First-principles data

At the DFT-r2SCAN level, Mg3Zn2S2SeTe2 (space group Cm) shows a volume of 26 Å³/atom.
At the DFT-PBEsol level, LaCuSnS3 (space group P21/m) (biaxial ε∥ = +2%, (001) plane) shows an energy relative to the unstrained cell of 3.134 meV/atom and a mean in-plane stress, positive in tension of 1.063 GPa.
According to DFT-HSE06, BaSrCa2P2O (space group I4mm) (+1% uniaxial strain along [001]) (remark: doubtful: two programs disagree under PBEsol) has a longest distance from P to its first shell of neighbours of 3.418 Å.
At the DFT-HSE06 level, In4AuSbAs4 (space group Imm2) shows a density of states within about 0.4 eV of the Fermi level of 0.311 states/eV per atom.
At the RPA@r²SCAN level, HfZrMn2Fe2P4 (space group C222) shows an energy of mixing from ZrMnFeP2 and HfMnFeP2 in the I-4m2 structure of 3.805 meV/atom.
According to DFT-r2SCAN, SrAgGe3 (space group Fmm2) has a lattice constant c of 10.47 Å, a density of 6.258 g/cm³, a mean distance to the nearest neighbour of 2.768 Å and a mean distance from Sr to its 18 nearest neighbours of 3.533 Å.
According to DFT (LDA), LiTlI2 (space group Cmcm) (remark: doubtful) has an electron effective mass of 0.35 m_e.
At the BEEF-vdW level, Sc2TiSnN (space group P4/mmm) shows a density of states within about 0.2 eV of the Fermi level of 0.876 states/eV per atom.
At the rVV10 level, Hf3SSe3Te2 (space group P3m1) shows an elastic constant C33 of 42.07 GPa, an elastic constant C44 of 10.65 GPa and a Poisson's ratio (Hill average) of 0.241.
At the HSEsol level, ordered Ag2S0.5Se0.5 (space group P4mm) shows a computed smallest direct gap of 2.605 eV.
At the DFT (LDA) level, In3Ga2P2Sb3 (space group R3m) shows a formation energy of -0.1 eV/atom.
According to DFT-HSE06, ordered Mg0.25Zn0.75O (space group Amm2) has a computed smallest direct gap of 3.038 eV. Experiment gives Mg0.25Zn0.75O (alloy, wurtzite, P63mc) a band gap of 3.8 eV (film, 300 K, optical absorption).
According to DFT (LDA), La3AlO (space group Pm-3m) has a formation energy of -1.5 eV/atom.
At the r²SCAN+D3(BJ) level, ordered HfS0.5Se1.5 (space group C2/m) (remark: without LO-TO splitting) shows a highest zone-center phonon of 298 cm-1.
At the AM05 level, RhCu2 (space group Fd-3m) shows a density of states within about 0.2 eV of the Fermi level of 1.133 states/eV per atom, a spin polarisation near the Fermi level of -44.70 % and a largest spin moment on one atom of 0.451 μB.
According to Stillinger-Weber (force field), Zn5S2Se3 (space group I-4m2) has a volume of 22 Å³/atom.
According to DFT (LDA), FeMnO3 (space group R-3) has a magnetic moment of 0.2 μB/atom.
According to DFT-PBEsol, Fe8B3C (space group P422) has a volume of 9 Å³/atom.
According to r²SCAN+SOC, BaCaPbBi (space group Pmmm) has a volume of 35 Å³/atom.
At the DFT-HSE06 level, Zn3Hg2Te5 (space group R3m) shows a computed band gap of 0.9 eV.
At the DFT-PBEsol level, Cd3Hg3S2Se4 (space group P3m1) shows a volume of 27 Å³/atom.
At the DFT-r2SCAN level, AgGaSO5 (space group C2/c) shows a density of 5.157 g/cm³, a mean distance to the nearest neighbour of 1.663 Å, a lattice constant a of 6.886 Å, a lattice constant b of 8.818 Å, a lattice constant c of 6.715 Å and a β of the conventional cell of 113.8 °.
At the DFT-PBEsol level, barium zincate (space group P3121) (-1% [1-100] uniaxial strain) shows an energy relative to the unstrained cell of 0.442 meV/atom and a uniaxial stress, positive in tension of -0.855 GPa.
At the DFT-HSE06 level, Ba2MgInAu4Zn4 (space group C2/m) shows a volume of 23 Å³/atom.
According to DFT-r2SCAN, hafnium germanate (space group I41/amd) has an electron effective mass of 0.47 m_e.
At the DFT-r2SCAN level, ordered MgS0.75Te0.25 (space group Cm) shows a mean distance from the Mg site to its 4 nearest neighbours of 2.543 Å.
According to PET-MAD-S 1.6 (machine-learned potential), BeCdSeTe (space group Pmm2) (+0.5% biaxial strain in the (100) plane) has a volume of 26 Å³/atom.
At the rVV10 level, 3R-molybdenum diselenide (-2% [11-20] uniaxial strain) (remark: without LO-TO splitting) shows a highest zone-center phonon of 330 cm-1. When MoSe2 (2H, P63/mmc) is measured, the highest zone-centre phonon is 353 cm⁻¹ (few layers, film, 2 layers, 300 K, confocal Raman).
At the PET-OMat-S (machine-learned potential) level, CuAgHgGeS4 (space group I-4) shows a bulk modulus of 61 GPa.
At the DFT-PBEsol level, CdGa (space group P-6m2) (lattice fixed to that of MgGa) (remark: doubtful) shows a mean Fermi velocity of 13.00 10⁵ m/s.
According to rev-vdW-DF2, antifluorite lithium telluride has a lowest optical phonon at the zone centre (negative if imaginary) of 247.1 cm⁻¹.
At the HSEsol level, LaY3Ni4 (space group Cm) shows a volume of 20 Å³/atom.